First-principles data

## In6Te7 (P21/m)
PET-OMAD-S (machine-learned potential) results
atomic volume: 30.0 A^3/atom

## GdLaO6V2 (P4/mmm, tetragonal)
CHGNet 0.3.0 (machine-learned potential) results
remark: not the ground state
atomic volume: 12.1 A^3/atom

## Ga2SeTe (P6_3mc, hexagonal), -3% biaxial strain in the (0001) plane
PBE+D3(BJ) results
atomic volume: 26.0 A^3/atom

## TiNbCSi (R3m)
DFT (PBE) results
atomic volume: 13.7 A^3/atom

## Cd2SeTe (R3m, rhombohedral)
DFT (PBEsol) results
atomic volume: 31.2 A^3/atom

## Al4AsIn2N5 (P3m1, trigonal)
rev-vdW-DF2 results
atomic volume: 14.0 A^3/atom

## Zn3SeTe2 (Imm2)
Stillinger-Weber (force field) results
atomic volume: 26.4 A^3/atom

## Fe3Co4Pd5 (Pmmm)
MACE-MPA-0 (machine-learned potential) results
atomic volume: 13.4 A^3/atom

## BaO9Si3Ti (P-6c2, hexagonal), +1% biaxial strain in the (10-10) plane
rigid-ion Morse (force field) results
atomic volume: 14.0 A^3/atom
measured: unstrained BaO9Si3Ti (P-6c2): volume = 13.31 Å³/atom (diffraction)

## S2SeSn2Te (P3m1, trigonal)
PBE+D3(BJ) results
atomic volume: 25.0 A^3/atom

## FeIr2Ni (P-6m2, hexagonal)
DFT (PBEsol) results
atomic volume: 12.5 A^3/atom

## Co4Fe (C2/m, monoclinic), +3% uniaxial strain along [100]
MEAM (force field) results
atomic volume: 11.4 A^3/atom

## Pd5AuSn2 (Amm2), at 8 GPa
SevenNet-0 (machine-learned potential) results
atomic volume: 16.2 A^3/atom

## AlAuO12Sb4 (P2/m, monoclinic), -0.8% biaxial strain in the (010) plane
DFT (PBE) results
atomic volume: 12.3 A^3/atom

## CN5NbTa4W (Pm, monoclinic), +2.25% uniaxial strain along [010]
SevenNet-0 (machine-learned potential) results
atomic volume: 11.5 A^3/atom

## CsInO2 (P6_3/mmc, hexagonal), at 8 GPa
DFT (LDA) results
atomic volume: 15.1 A^3/atom